Calculated properties

Gd2 O7 Pb1 Zr1 [Imma] by DFT-HSE06 → calculated direct band gap 3.60 eV
Ba5 Ge4 S3 [P21/m] by DFT-HSE06 → calculated direct band gap 1.42 eV, calculated energy gap including spin-orbit interaction 1.26 eV
Ba1 Cd2 Te4 Zn1 [I-4] by HSE06+D3 → calculated direct band gap 0.43 eV, calculated energy gap including spin-orbit interaction 0.11 eV, D_calc 6.21 g/cm3, E_hull (compound itself excluded from the hull) 150 meV atom⁻¹
Al1 Cd1 F6 Li1 [P6322] by DFT-HSE06 → calculated direct band gap 7.68 eV
Cu2SiO3 [P63/mmc] by DFT-HSE06 → calculated direct band gap 3.73 eV, D_calc 2.59 g/cm3, E_hull (compound itself excluded from the hull) 62 meV atom⁻¹
As1 Ge1 La1 O6 [P312] by DFT-HSE06 → calculated direct band gap 6.07 eV, calculated energy gap including spin-orbit interaction 5.83 eV
calcite-type indium orthoborate [R-3c] by DFT-HSE06 → calculated direct band gap 5.28 eV
Mg6TiO8 [Fm-3m] by DFT-HSE06 → calculated direct band gap 5.59 eV, D_calc 3.57 g/cm3, E_hull (compound itself excluded from the hull) 29 meV atom⁻¹
yttrium metaborate [C2/c] by DFT-r2SCAN → calculated direct band gap 5.50 eV
NaNbN2 [P2/c] by DFT-HSE06 → calculated direct band gap 2.76 eV, calculated energy gap including spin-orbit interaction 2.33 eV, D_calc 4.95 g/cm3, E_hull (compound itself excluded from the hull) -126 meV atom⁻¹
cuprous sulfide [Cmcm] by DFT-HSE06 → calculated direct band gap 1.68 eV; vs experiment: Cu2S (monoclinic low chalcocite, P21/c): smallest direct gap 1.28 eV (nanostructure, film, UV-visible reflectance)
α-iron sesquioxide by r2SCANh → calculated direct band gap 2.88 eV, D_calc 5.32 g/cm3, E_hull (compound itself excluded from the hull) -121 meV atom⁻¹; vs experiment: smallest direct gap 2.58 eV (corundum, photoelectrochemical spectral response), density 5.3 g/cm³ (haematite (α))
Hf2 N2 O1 [Ibca] by DFT-HSE06 → calculated direct band gap 3.27 eV, calculated energy gap including spin-orbit interaction 3.08 eV
Br1 I4 K1 Sn2 [Cmcm] by r2SCANh → calculated direct band gap 1.94 eV, D_calc 3.87 g/cm3, E_hull (compound itself excluded from the hull) 43 meV atom⁻¹
thallium cadmium trichloride [Pnma] by DFT-HSE06 → calculated direct band gap 3.51 eV
Ca8Cu2O9 [C2/m] by DFT-HSE06 → calculated direct band gap 3.73 eV